According to r²SCAN+U, La2NiO4 [Cmce] has a K0 of 141 GPa.
According to r²SCAN+rVV10, an InSn2Sb(1 1 2) slab [I-42d] has a γ_surf of 0.53 J/m2.
According to hybrid DFT (HSE06), Cu2InGaTe4 [I-4] has a calculated direct band gap of 1.16 eV and a calculated band gap with SOC of 0.91 eV. In the lab, Cu2InGaTe4 (alloy, I-42d) shows a band gap of 1.27 eV (film, optical absorption).
According to DFT (r2SCAN), the (11-22) surface of Pr2Ir3Al [P63/mmc] has a γ_surf of 1.58 J/m2.
At the DFT (r2SCAN) level, Sm3Cu2Ga3 [Cmcm] shows an enthalpy of formation of -0.57 eV atom⁻¹.
According to r²SCAN+rVV10, a Pb23SnO24(0 1 0) slab [Amm2] has a γ_surf of 0.67 J/m2.
According to DFT (r2SCAN), PbZrO4 [P2/c] has a self-trapping energy of the electron polaron of 0.23 eV, a separation between the self-trapped electron level and the bottom of the conduction band of 1.20 eV and a self-trapping energy EST of an electron polaron on a metal or metalloid atom of 0.23 eV.
According to DFT (PBEsol), a dilute Zr impurity in WC-type TaN has a solution energy of Zr on the Ta site of -1.82 eV, a ΔH_sol(Zr on Ta site) at saturation of 1.02 eV and a Zr_Ta defect relaxation volume ΔV_rel of 2.6 Å³.